Calculated properties

## Lu2 O4 Sn1 (No. 19)
r2SCAN+rVV10 results
volumetric mass density: 8.86 g cm⁻³
energy above the convex hull of competing phases: 119 meV atom⁻¹
cohesive energy: 6.54 eV/atom

## Ni5P4 (P3m1), (01-12) surface, no spin
r2SCAN meta-GGA results
remark: perhaps lowered by a distortion
surface energy per unit area: 0.93 J/m^2

## FrRb2NaRu2O8 (P-3m1)
r2SCAN meta-GGA results
cell volume per atom: 18.9 Å³ per atom

## (001)-oriented Al1 Co3 Mn2 surface (No. 65)
r2SCAN meta-GGA results
surface energy per unit area: 2.33 J/m^2

## O2 Se1 Zn3 (No. 1)
r2SCAN+rVV10 results
cell volume per atom: 15.3 Å³ per atom

## S1 Sb2 Se3 Sn1 (No. 6)
r2SCAN+rVV10 results
heat of formation: -0.35 eV/atom

## Al3 Nb1 O6 (No. 63), without spin polarization
r2SCAN meta-GGA results
calculated E_g: 1.56 eV

## Cu3 Ir1 O5 (No. 10)
r2SCAN meta-GGA results
largest local moment: 0.57 μ_B
magnetization: 0.02 T
absolute value of the spin polarization at E_F: 17 %
min(E_non-FM) − E_FM: -27 meV per magnetic atom

## Cu1 F6 Pd2 (No. 61)
r2SCAN meta-GGA results
volumetric mass density: 5.99 g cm⁻³
energy above the convex hull of competing phases: 9 meV atom⁻¹
cohesive energy: 3.47 eV/atom

## Cu1 Fe5 O8 (No. 216)
r2SCAN+U results
volumetric mass density: 5.21 g cm⁻³
energy above the convex hull of competing phases: 56 meV atom⁻¹

## Al2TeS4 (C2/m)
the learned potential PET-MAD, at its own relaxed structure and not DFT's results
mean atomic volume of the MLFF-optimized structure: 24.56 Å³ per atom
MLIP formation energy (MLIP-relaxed structures): -0.837 eV/atom
MLIP energy above competing phases (MLIP-relaxed structures): 52 meV atom⁻¹

## W1 Zr1 (No. 166)
r2SCAN meta-GGA results
largest local moment: 0.37 μ_B
magnetization: 0.00 T
absolute value of the spin polarization at E_F: 8 %

## O3 Ti1 V1 (No. 148)
r2SCAN+U results
energy lowering from the most stable collinear to a spiral spin structure: 0.0 meV per magnetic atom
magnitude of the spin-spiral wave vector q: 0 ° per nm
departure from collinearity between the closest mutually rotated neighbouring moments in the spiral: 0.00 deg
share of the cost of twisting the spins removed by exchange frustration: 0.00 %

## Ir2 Mn1 O5 (No. 136)
r2SCAN+U results
volumetric mass density: 9.49 g cm⁻³
energy above the convex hull of competing phases: 209 meV atom⁻¹
total density of states (TDOS) at E_F: 0.25 per eV per atom

## CrAl3C3 (R3m)
DFT (PBEsol) results
cell volume per atom: 11.2 Å³ per atom

## Cr1 Mn1 Te3 Zn1 (No. 156)
r2SCAN+rVV10 results
calculated E_g: 0.00 eV

## Ge (P43212), (201) surface
r2SCAN meta-GGA results
remark: may be polar
surface energy per unit area: 0.89 J/m^2
experiment: Ge (Fd-3m): surface energy = 1.06 J/m² ({111} implied)

## (110)-oriented Al5 Fe6 Ga1 surface (No. 65)
r2SCAN meta-GGA results
work function Φ: 4.19 eV

## Cu1 Mo1 Rh2 (No. 11)
r2SCAN meta-GGA results
volumetric mass density: 11.18 g cm⁻³
energy above the convex hull of competing phases: 25 meV atom⁻¹
cohesive energy: 5.27 eV/atom
total density of states (TDOS) at E_F: 0.61 per eV per atom

## Cu1 Fe1 O3 (No. 194)
r2SCAN+U results
remark: the magnetic order is undecided
magnetic moment: 0.00 μ_B/atom

## O7 Sc2 V2 (No. 227)
HSE06 hybrid DFT results
calculated E_g: 2.16 eV

## (110)-oriented FeB-type titanium monosilicide surface
r2SCAN meta-GGA results
surface energy per unit area: 1.91 J/m^2

## Fe1 Hg1 Sn2 (No. 1)
r2SCAN meta-GGA results
volumetric mass density: 7.46 g cm⁻³
energy above the convex hull of competing phases: 51 meV atom⁻¹
cohesive energy: 2.86 eV/atom

## TiWO4 (P21/m)
r2SCAN meta-GGA results
K_0: 197 GPa

## copper(II) phosphate (Cu3(PO4)2) (No. 14)
HSE06 hybrid DFT results
cell volume per atom: 10.6 Å³ per atom
experiment: Cu3(PO4)2 (P-1): volume = 10.82 Å³/atom (diffraction)

## Cu2 Ni2 O5 (No. 58)
r2SCAN+U results
magnetic moment: 0.89 μ_B/atom

## As3 Co1 Mo2 (No. 194)
r2SCAN+rVV10 results
heat of formation: -0.27 eV/atom

## Ca1 Cu1 Li3 S3 (No. 160)
r2SCAN meta-GGA results
cell volume per atom: 16.7 Å³ per atom

## Al1 Fe1 Ir2 (No. 123)
r2SCAN meta-GGA results
K_0: 253 GPa

## ordered In0.5Ga0.5O (No. 217)
the learned potential PET-MAD, at its own relaxed structure and not DFT's results
mean atomic volume of the MLFF-optimized structure: 16.56 Å³ per atom
MLIP formation energy (MLIP-relaxed structures): -1.501 eV/atom
MLIP energy above competing phases (MLIP-relaxed structures): 194 meV atom⁻¹

## pyrochlore scandium disilicate
diffusion Monte Carlo on cohesion (with LDA's fixed nodes, against r2SCAN) results
ΔE_coh (DMC − DFT): -0.03 eV/atom

## Mo2 Te3 (No. 15)
r2SCAN+rVV10 results
heat of formation: -0.25 eV/atom